Yb2MgS4 (Fd-3m): calculated and measured properties

Band gap
- calculated, r2SCAN+rVV10: 0.11 eV
- calculated, r2SCAN: 0.11 eV
- calculated, HSE06: 2.24 eV
- experiment: 2.5 eV (cubic)

Volume
- calculated, r2SCAN+rVV10: 23.55 Å³/atom
- calculated, r2SCAN: 23.83 Å³/atom
- experiment: 23.49 Å³/atom (diffraction)